Na3ScCl6 in P21/c; PBE (remark: without LO-TO splitting); highest Γ-point phonon frequency: 304 cm⁻¹
lithium iodide (LiI) in P6_3mc, no. 186; PET-MAD-S 1.6 (machine-learned potential) (remark: without LO-TO splitting); highest Γ-point phonon frequency: 310 cm⁻¹; vs experiment: LiI (Fm-3m): highest zone-centre phonon 144 cm⁻¹ (film, far-infrared transmission)
PdNi3Si4 in Pm, no. 6; PET-OMat-S (machine-learned potential) (remark: without LO-TO splitting); highest Γ-point phonon frequency: 404 cm⁻¹
Zn4S3Se in P3m1, no. 156, (11-20)-plane biaxial strain: +1%; PBEsol (remark: without LO-TO splitting); highest Γ-point phonon frequency: 328 cm⁻¹